Computed values

compound	space group	case	method	volume [Å³ per atom]	lab value
zinc-blende boron arsenide	-	-	LAK	14	volume = 13.63 Å³/atom (diffraction)
tetragonal In₂SbN	P-4m2	-	LDA	23	-
rhombohedral AcCsTeSe	R3m	uniaxial strain ε = -1% along [11-20]	MACE-MPA-0 (machine-learned potential)	43	-
monoclinic ZrScLa₂P₄	P2/m	-	r2SCAN	23	-